DFT results

crystal  space group  system  functional  result  measured
Mn2Ge  I4/mmm  -  mBEEF  net spin moment 1.62 μ_B/atom  -
SbNO  P32  -  PBEsol+D3  calculated minimum direct energy gap 1.117 eV  -
TiCrSi3C5  P3m1  -  PBEsol+SOC  largest local magnetic moment (spin contribution) 1.951 Bohr magnetons; maximum on-site orbital magnetic moment (absolute value) 0.020 Bohr magnetons  -
AsPS<sub>3</sub>  #7  -  HSE06+D3(BJ)  calculated band gap 2.97 eV  -
Au<sub>3</sub>In<sub>2</sub>As<sub>5</sub>  #160  on the lattice of In2Au3Sb5  DFT-HSE06  calculated band gap 0.00 eV  -
CrTa<sub>2</sub>  #129  -  DFT-r2SCAN  volume 15.9 Å^3/atom  -
Al<sub>3</sub>GaAsSb<sub>3</sub>  #38  -  rev-vdW-DF2  elastic Debye temperature θ<sub>D</sub> 283.0 K  -
AgAlSe<sub>2</sub> (silver aluminum selenide)  #166  -  DFT-HSE06  calculated band gap 1.80 eV  AgAlSe2 (I-42d): band gap = 2.55 eV
NiAs-type platinum monobismuthide  #194  -  PET-OMat-S (machine-learned potential)  highest zone-center phonon frequency of the computed cell 123.0 cm^-1  -
Ta2CO  P3m1  -  DFT (LDA)  volume 13.1 Å^3/atom  -
Zn<sub>2</sub>SeCl<sub>2</sub>  #12  -  r2SCAN+D3(BJ)  cell parameter a 6.304 Å; b lattice parameter 3.637 Å; c 8.804 Å; density 4.617 g/cc; average nearest-neighbor distance 2.510 Å; mean interatomic distance between selenium and its 6 nearest neighbouring atoms 2.613 Å  -
corundum-type indium sulfide  -  -1% biaxial strain in the (11-20) plane  DFT-HSE06  cell parameter a 6.554 Å; c 17.49 Å; density 4.940 g/cc; average nearest-neighbor distance 2.546 Å; minimum distance from S to its nearest neighbors 2.542 Å; largest S–ligand distance in the first coordination shell 2.718 Å  unstrained In2S3 (R-3c): a = 6.561, c = 17.57 Å (diffraction); unstrained In2S3 (β, I41/amd): density = 4.61 g/cm³